First-principles data

CoAu5, (101) film, about 11 Å thick ({331} on the underlying cubic axes), with Ag for the outermost Au / HSE06 hybrid DFT / magnetization M 0.4 Bohr magnetons per atom
MoCoGe₄ (Pmc2₁), (010)-oriented surface, 16.1 Å slab / DFT (PBEsol) (remark: doubtful: the cells may differ in a second way, such as a distortion that only some of them made, so their differences needn't come from the stated change) / surface energy σ 2.0 J m⁻²
Au₅BiS₄ (P1̄), (100)-oriented surface, 12.1 Å slab / mBEEF / conduction band minimum below the vacuum level 4.9 eV
Zr3Ta2Ge3 (P63/mcm), neutral Ta vacancy, 32-atom cell / r2SCAN meta-GGA / mean outward NN displacement Δr around the defect -0.025 Å / maximum atomic displacement in the host lattice 0.060 Å
simple cubic polonium, (311)-oriented surface, 8.0 Å slab / HSE12 / theoretical E_g 0.0 eV; vs experimental value: bulk Po (Pm-3m): band gap 0 eV (metallic, no gap)
bismuth phosphate (Cmcm) / r2SCAN meta-GGA / formation energy -2.1 eV/atom; vs experimental value: BiPO4 (monoclinic, P21/c): formation enthalpy -1173 kJ/mol
AgZnIn (P3m1), neutral Ag monovacancy, pure-element reservoirs, 27-atom supercell / GAM (remark: doubtful: it includes the strain energy of another functional's geometry) / formation energy E_f 1.1 eV
Y3Sc5N8 (Pm), neutral Y-on-Sc antisite (site 3 of 5), 32-atom cell, from the pure elements / r2SCAN meta-GGA / formation energy E_f 0.5 eV
Li₂RhGa (F4̄3m) / PET-OMAD-S (machine-learned potential) / cell volume per atom 13 Å^3/atom; vs experimental value: volume 13.72 Å³/atom (diffraction)
CrIr₂ (P6̄2m), (101̄0)-oriented surface, 12.4 Å slab / DFT (PBEsol) / magnetization M 0.2 Bohr magnetons per atom
Au₂InAl₃ (P4̄m2) / SCAN+rVV10 / electronic density of states near the Fermi level (within about 0.4 eV) 0.276 states/eV per atom
Mg₂Ni₃Si Laves phase, neutral Mg monovacancy, pure-element reservoirs, 24-atom supercell / DFT (PBEsol) / formation energy E_f 2.2 eV